Calculated properties

crystal; symmetry; case; theory; remark; conduction band minimum below the vacuum level [eV]; lab value
wurtzite indium(III) arsenide; P63mc; (11-20) surface, t_film = 10.7 Å; PBEsol+D3(BJ); -; 4.25; InAs (phase not stated): electron affinity = 4.9 eV (vacuum-cleaved surface)
ordered Sc0.8In0.2N; I4/m; (1 0 0) surface, t_film = 3.6 Å; DFT-PBE; -; 3.00; -
GeSi3C3Sn; P3m1; (11-20) surface, t_film = 6.7 Å; revPBE; -; 3.95; -
MgSiO3 (magnesium metasilicate); C2/m; (1 0 0) surface, t_film = 6.3 Å; DFT-PBE; -; 2.90; -
CuPt-ordered Ga0.5Al0.5As; R3m; (11-20) surface, t_film = 8.1 Å; PBE+D3(BJ); -; 4.04; -
Ga3As2Sb; P3m1; (11-20) surface, t_film = 4.2 Å; DFT-PBE; -; 3.82; -
Na2H6SnO6; R-3; 2D form, 1-layer; vdW-DF-C09; -; 2.10; -
zincite (zinc(II) oxide); -; (10-10) surface, t_film = 11.4 Å; DFT-PBE; -; 4.90; electron affinity = 4.6 eV ((10-10) face)
ordered Sn0.5Ge0.5Sb2Te4; P2/m; 2D form, N = 2 layers; rev-vdW-DF2; -; 4.44; -
PbCdTe2; R3m; sheet, 1 layer; PBEsol+D3; doubtful; 4.22; -
t-zirconium oxide; -; (1 0 0) surface, t_film = 7.2 Å; DFT (LDA); -; 2.82; ZrO2 (phase not stated): electron affinity = 2.5 eV
Na2LiF3; P-3m1; (10-10) surface, 11.0 Å film; DFT-PBE; -; 1.59; -
cubic indium(III) nitride; -; (1 1 0) surface, t_film = 8.9 Å; DFT (LDA); -; 5.15; InN (P63mc): electron affinity = 5.7 eV
MgSnO3 (magnesium metastannate); C2/m; (0 0 1) surface, t_film = 12.0 Å; DFT-PBE; -; 5.27; -
HfSnSeS3; -; 2D form; r2SCAN+D3(BJ); -; 6.19; -
ordered Na0.75Li0.25I; R-3m; (10-10) surface, t_film = 5.2 Å; WC; -; 2.31; -
ordered PbSe0.5Te0.5; R-3m; (11-20) surface, t_film = 8.8 Å; DFT (LDA); -; 4.12; -
ordered GaTe0.5Se0.5; -; 2D form; DFT-PBE; -; 3.87; -
SnHgSe2; Cm; 2D form, 1-layer; HSE06@PBE; -; 4.00; -
stibnite antimony(III) sulfide; Pnma; 2D form, N = 2 layers; r2SCAN+D3(BJ); -; 4.06; -
CdZnF4; Cmmm; (010) surface, 14.0 Å film; PBE0@PBE; -; 4.58; -
4H-silicon carbide; -; (10-10) surface, H-passivated thin film, t = 5.3 Å; MS2; -; 1.84; -
ordered GaSe0.5S0.5; P63mc; 2D form, N = 3 layers; r2SCAN+D3(BJ); doubtful; 4.37; -
Sc2InN3; C2/m; (1 0 0) surface, t_film = 13.6 Å; DFT-PBE; -; 3.12; -